Q: What does r²SCAN+rVV10 give for Mg3TeSe2 (#71)?
A: The V/N is 22.2 Å3/atom.

Task: estimate the r²SCAN+rVV10 result for TiK4SiAs4 (#23).
Answer: V/N 29.2 Å3/atom

Task: estimate the r²SCAN result for Th4N5 (R-3m).
Answer: V/N 17.2 Å3/atom

Q: What does r²SCAN give for Au2ZnO4 (#70)?
A: The V/N is 13.7 Å3/atom.

Task: estimate the r²SCAN+rVV10 result for caesium aluminium molybdate (CsAlMo2O8) (#164).
Answer: V/N 17.6 Å3/atom
In the lab, it shows a volume of 17.87 Å³/atom (diffraction).

Task: estimate the GGA-PBEsol result for cubic inverse perovskite Ca3SiO.
Answer: V/N 20.2 Å3/atom
Experiment gives Ca3SiO (Pnma) a volume of 20.98 Å³/atom (diffraction).

Q: What does r²SCAN+D4 give for α-VTeO4 (#14)?
A: The V/N is 13.1 Å3/atom.
As measured, it has a volume of 12.78 Å³/atom (diffraction).

Q: What does r²SCAN give for Al5Cu2PtNi2 (#156)?
A: The V/N is 14.1 Å3/atom.